Simulation summary

crystal  symmetry  experiment  functional  remark  Vickers hardness (empirical estimate) [GPa]  longitudinal speed of sound in a polycrystal [km/s]  transverse speed of sound in a polycrystal [km/s]  elastic Debye temperature [K]
In₄N₃P  P4̄3m  -  PET-OMAD-S (machine-learned potential)  -  5.847  5.047  2.491  319.4
diamond cubic Si  Fd3̄m  Knoop hardness = 1150 kgf/mm² (cubic, 298 K), longitudinal speed of sound = 9101 m/s, or 9.101 km/s, transverse speed of sound = 5.34 km/s, Debye temperature = 645 K (cubic, single crystal)  PET-OMat-S (machine-learned potential)  -  9.032  8.528  5.118  616.7
diamond-cubic Ge  -  microindentation hardness = 7.644 GPa, longitudinal speed of sound = 5.41 km/s, transverse speed of sound = 3.1 km/s (293 K), Debye temperature = 373 K (calorimetric)  PET-OMAD-S (machine-learned potential)  -  5.946  4.698  2.729  317.9
Ga3InAs4  P-43m  -  PET-OMAD-S (machine-learned potential)  -  4.910  4.369  2.459  282.1
ordered GaSb₀.₂₅As₀.₇₅  P4̄3m  -  GGA-PBE  doubtful  4.299  4.278  2.369  266.6
InN  F4̄3m  InN (P63mc): Vickers hardness = 11.2 GPa; InN (wurtzite, P63mc): Debye temperature = 660 K (calorimetric, calorimetry)  PET-OMat-S+D3(BJ) (machine-learned potential)  -  8.236  5.415  2.835  376.6
InSb-I  -  Knoop hardness = 223 kgf/mm² (zincblende, 300 K), longitudinal speed of sound = 3.59 km/s (293 K), transverse speed of sound = 1.91 km/s (293 K), Debye temperature = 203 K (referred to 0 K)  GGA-PBEsol  -  3.122  3.520  1.910  194.6
SC16 GaAs  Pa-3  GaAs (F-43m): Knoop hardness = 7.35 GPa (Knoop microindentation), longitudinal speed of sound = 5.24 km/s, transverse speed of sound = 3.35 km/s (single crystal, 300 K, piezoelectrically active shear mode); GaAs (zincblende, F-43m): Debye temperature = 344 K (300 K)  GFN1-xTB (tight binding)  -  5.001  4.242  2.468  290.5
Al₄NP₃  P4̄3m  -  SevenNet-l3i5 (machine-learned potential)  -  5.418  7.782  3.774  484.5